Computed values

crystal & symmetry & system & lab value & theory & calculated band gap [eV] \\
\hline
ordered Sr$_{0.5}$Ca$_{0.5}$LiP & P$\bar{3}$m1 & - & - & r²SCAN0 & 2.8 \\
cesium lithium selenide CsLiSe & P4/nmm & - & - & HISS & 3.7 \\
intermetallic HfAuZn$_{2}$ & F$\bar{4}$3m & - & - & hybrid DFT (HSE06) & 0.0 \\
ordered Ba$_{1.5}$Sr$_{0.5}$N$_{2}$I & P1 & - & - & DFT (PBEsol) & 0.0 \\
wurtzite BeO & P63mc & - & band gap = 10.6 eV (wurtzite) & hybrid DFT (HSE06) & 9.5 \\
Mg2HfIn & P4/mmm & - & - & WC+SOC & 0.0 \\
tungsten hafnium telluride WHf$_{3}$Te$_{8}$ & P$\bar{6}$m2 & - & - & DFT (LDA) & 0.0 \\
Ag$_{2}$Ga$_{2}$GeO$_{6}$ & C2/m & 6 GPa & - & AM05 & 1.2 \\